Computed values

1. hexagonal Ba2P2O7: DFT (r2SCAN) volume 16.4 Å³/atom; vs measured: Ba2P2O7 (Pnma): volume 16.33 Å³/atom (298 K, diffraction)
2. Ba2AlH7 (space group C2/c, monoclinic): r2SCAN+rVV10 volume 13.8 Å³/atom; vs measured: volume 14.09 Å³/atom (diffraction)
3. LiMgN (space group P4/nmm): rev-vdW-DF2 volume 12.1 Å³/atom
4. GdMn2H6 (space group F-43m, cubic): DFT (r2SCAN) volume 8.3 Å³/atom
5. Rb3Zn2As3 (space group Amm2, orthorhombic): DFT (r2SCAN) volume 31.2 Å³/atom
6. La2Os2I (space group P-6m2): r2SCAN+rVV10 volume 28.7 Å³/atom
7. SrAg2P2 (space group I4/mmm, tetragonal): DFT (r2SCAN) volume 20.1 Å³/atom
8. Ga2SnBr4 (space group C2/m, monoclinic): r2SCAN+rVV10 volume 29.4 Å³/atom
9. CaInSn2 (space group P4/mmm): DFT (r2SCAN) volume 26.3 Å³/atom
10. Cs3MgH5 (space group I4/mcm, tetragonal): r2SCAN+rVV10 volume 23.7 Å³/atom; vs measured: volume 24.90 Å³/atom (diffraction)
11. NbHS2 (space group P6_3/mmc, hexagonal): DFT (r2SCAN) volume 16.1 Å³/atom
12. K2Sr2OI4 (space group Ibam, orthorhombic): r2SCAN+rVV10 volume 35.9 Å³/atom